Calculated properties

formula & symmetry & system & theory & result & observed \\
\hline
ordered Sn0.3Si0.7 & I-4m2, No. 119 & at 1 GPa & r²SCAN & lowest Γ-point phonon frequency excluding acoustic modes (imaginary reported as negative) 36.58 cm^-1 & - \\
Y4Te3 & R-3m & - & r²SCAN & lowest Γ-point phonon frequency excluding acoustic modes (imaginary reported as negative) 56.79 cm^-1 & - \\
FeB-type HfSi & - & at 7.5 GPa & PET-OMAD-S (machine-learned potential) & lowest Γ-point phonon frequency excluding acoustic modes (imaginary reported as negative) 114.9 cm^-1 & - \\
Ag2GeS3 & Cc, No. 9 & (010) biaxial strain, ε = +1% & GGA-PBEsol & lowest Γ-point phonon frequency excluding acoustic modes (imaginary reported as negative) 25.82 cm^-1 & - \\
GaO3Sc & P6_3/mmc, No. 194 & - & CHGNet 0.3.0 (machine-learned potential) & lowest Γ-point phonon frequency excluding acoustic modes (imaginary reported as negative) -106.0 cm^-1 & - \\
GaIr3V2 & P4/mmm, No. 123 & - & HSE & lowest Γ-point phonon frequency excluding acoustic modes (imaginary reported as negative) 67.45 cm^-1 & - \\
Al7As2P2Sb3 & R3m, No. 160 & - & r²SCAN & lowest Γ-point phonon frequency excluding acoustic modes (imaginary reported as negative) 36.60 cm^-1 & - \\
Mg2PtSr & R3m, No. 160 & - & SevenNet-l3i5 (machine-learned potential) & lowest Γ-point phonon frequency excluding acoustic modes (imaginary reported as negative) 70.64 cm^-1 & - \\
Mo2NbReSe8 & Pmm2, No. 25 & (010) biaxial strain, ε = -1.5% & r2SCAN+rVV10 & lowest Γ-point phonon frequency excluding acoustic modes (imaginary reported as negative) 28.16 cm^-1 & - \\
α-O3SiSr & C2/c, No. 15 & (001) biaxial strain, ε = +1.2% & r²SCAN & lowest Γ-point phonon frequency excluding acoustic modes (imaginary reported as negative) 87.17 cm^-1; average ε_∞ 2.619; n_avg (long-wavelength limit, mean over directions) 1.618 & unstrained O3SiSr (C2/c): refractive index 1.634 (at 656 nm, greatest principal value, immersion method) \\
FGaO & R3m, No. 160 & at 6 GPa & rVV10 & lowest Γ-point phonon frequency excluding acoustic modes (imaginary reported as negative) 199.8 cm^-1 & - \\
AuSiSr & P-6m2, No. 187 & - & optPBE-vdW & lowest Γ-point phonon frequency excluding acoustic modes (imaginary reported as negative) 94.25 cm^-1 & - \\
InV2Zn5 & C222, No. 21 & - & GGA-PBEsol & lowest Γ-point phonon frequency excluding acoustic modes (imaginary reported as negative) 63.96 cm^-1 & - \\
Bi2Mg2O7 & C2/m, No. 12 & in the Mg2V2O7 lattice & r²SCAN & lowest Γ-point phonon frequency excluding acoustic modes (imaginary reported as negative) -185.9 cm^-1 & - \\
AsGa3N3Sc & P3m1, No. 156 & - & SevenNet-l3i5 (machine-learned potential) & lowest Γ-point phonon frequency excluding acoustic modes (imaginary reported as negative) 43.91 cm^-1 & - \\
NbO4Sr2 & I4/mmm, No. 139 & [110] axis strained uniaxially by +1% & r²SCAN & lowest Γ-point phonon frequency excluding acoustic modes (imaginary reported as negative) 86.98 cm^-1 & - \\